In experiments on RbBr (Fm-3m), the optical gap is 6.6 eV (lowest absorption peak). According to HSE06, rock-salt rubidium bromide (space group Fm3̄m) has a theoretical Eg^dir of 5.44 eV. According to r²SCANh, Al₂GeS (space group I4̄2d) has a theoretical Eg^dir of 2.29 eV, a theoretical band gap with SOC of 1.91 eV, a theoretical density of 3.02 g/cm^3 and an energy relative to competing phases of 39 meV/atom. At the HSE06 level, CuGa3As2Te2 (space group P-4m2) shows a theoretical Eg^dir of 0.84 eV, a theoretical band gap with SOC of 0.67 eV, a theoretical density of 5.59 g/cm^3 and an energy relative to competing phases of 17 meV/atom. Measurements on Cu2ZnGeS4 (Pmn21) find a smallest direct gap of 2.38 eV (300 K, electrolyte electroreflectance). At the HSE06 level, orthorhombic CZGeS shows a theoretical Eg^dir of 1.76 eV. According to HSE06, MgAl₂SiN₄ (space group I4̄2m) has a theoretical Eg^dir of 4.69 eV. At the HSE06 level, CuInTeS (space group I2₁2₁2₁) shows a theoretical Eg^dir of 0.92 eV, a theoretical band gap with SOC of 0.78 eV, a theoretical density of 5.44 g/cm^3 and an energy relative to competing phases of 48 meV/atom. At the HSE06 level, CaSmMgNbO₆ (space group Pc) (remark: 4f levels left out) shows a theoretical Eg^dir of 5.41 eV. At the HSE06 level, LaYTe₃ (space group Cmcm) shows a theoretical Eg^dir of 1.06 eV and a theoretical band gap with SOC of 0.37 eV. At the r²SCAN+U level, NaTlO₂ (space group R3̄m) (no spin) shows a theoretical Eg^dir of 1.15 eV. Experimentally, CsErZnSe3 (Cmcm) has an optical gap of 2.56 eV (for the face normal to the 10.9 Å axis, at an unstated temperature, by optical absorption, on a single crystal). According to HSEsol, CsErZnSe₃ (space group Cmcm) (remark: 4f levels left out) has a theoretical Eg^dir of 3.06 eV and a theoretical band gap with SOC of 2.85 eV. At the r²SCANh level, AgCuHgGeTe₄ (space group I4̄) shows a theoretical Eg^dir of 0.27 eV, a theoretical density of 6.56 g/cm^3 and an energy relative to competing phases of 4 meV/atom. According to HSE06, orthorhombic indium(III) molybdate has a theoretical Eg^dir of 5.66 eV, a theoretical band gap with SOC of 5.62 eV, a theoretical density of 3.68 g/cm^3 and an energy relative to competing phases of -87 meV/atom.